DFT results

At the r2SCANh level, CrWO4 (Cmmm) shows a largest atomic moment of 2.42 μB, a magnetisation of 0.00 T and a lead of parallel spins over the best other order of -19 meV per magnetic atom.

At the r2SCAN+U level, AgCuO₄V (Pnma) shows a largest atomic moment of 0.70 μB, a magnetisation of 0.00 T and a lead of parallel spins over the best other order of -16 meV per magnetic atom. As measured, AgCuO4V (Pnma) has an ordered moment of 0.13 μB (for Cu, 0.13 K, neutron powder diffraction).

According to r2SCAN+U, Na₂NiO₄Pb (C2/c) (remark: the magnetic order is undecided) has a largest atomic moment of 1.71 μB, a magnetisation of 0.05 T and a lead of parallel spins over the best other order of 0.0 meV per magnetic atom.

According to r2SCAN meta-GGA, Bi₄O₁₃Ta₁₈ (P4/mmm) (remark: the magnetic order is undecided) has a largest atomic moment of 0.10 μB, a magnetisation of 0.01 T, a size of the spin polarisation at Fermi level of 3 % and a lead of parallel spins over the best other order of 1 meV per magnetic atom.

At the r2SCAN+U level, VWO4 (I41md) shows a largest atomic moment of 1.56 μB, a magnetisation of 0.53 T and a lead of parallel spins over the best other order of 4 meV per magnetic atom.

At the r2SCAN+U level, Ag₄Mn₃O₈ (R-3m) shows a largest atomic moment of 2.67 μB, a magnetisation of 0.00 T and a lead of parallel spins over the best other order of -2 meV per magnetic atom.

According to r2SCAN meta-GGA, TmCr6GaGe5 (Pm) (remark: 4f moments left out) has a largest atomic moment of 2.80 μB, a magnetisation of 0.00 T, a size of the spin polarisation at Fermi level of 0.00 % and a lead of parallel spins over the best other order of -239 meV per magnetic atom.

At the r2SCAN meta-GGA level, AlIr₂Ti (I4/mmm) (remark: the magnetic order is undecided) shows a largest atomic moment of 0.31 μB, a magnetisation of 0.16 T, a size of the spin polarisation at Fermi level of 0.00 % and a lead of parallel spins over the best other order of 4 meV per magnetic atom.

According to r2SCAN meta-GGA, MgRu (P4/mmm) (remark: the magnetic order is undecided) has a largest atomic moment of 1.38 μB, a magnetisation of 0.00 T, a size of the spin polarisation at Fermi level of 0.00 % and a lead of parallel spins over the best other order of -3 meV per magnetic atom.

According to r2SCAN+U, YFeO3 (P63cm) (remark: the magnetic order is undecided) has a largest atomic moment of 3.86 μB, a magnetisation of 0.00 T and a lead of parallel spins over the best other order of -133 meV per magnetic atom. In experiments on YFeO3 (Pnma), the saturation magnetisation is 0.0105 T (orthoferrite, weak net moment).

At the r2SCAN meta-GGA level, Ba₈GeMn (P4/nmm) shows a largest atomic moment of 3.93 μB, a magnetisation of 0.00 T, a size of the spin polarisation at Fermi level of 23 % and a lead of parallel spins over the best other order of -114 meV per magnetic atom.

According to r2SCAN meta-GGA, Co₂MnSc (Fm-3m) has a largest atomic moment of 3.24 μB, a magnetisation of 0.98 T, a size of the spin polarisation at Fermi level of 42 % and a lead of parallel spins over the best other order of 72 meV per magnetic atom.